chalcopyrite magnesium silicon arsenide in I-42d by DFT (r2SCAN) -> cell length a 5.912 Å, c-axis lattice parameter 10.69 Å [observed: a = 5.908, c = 10.6 Å]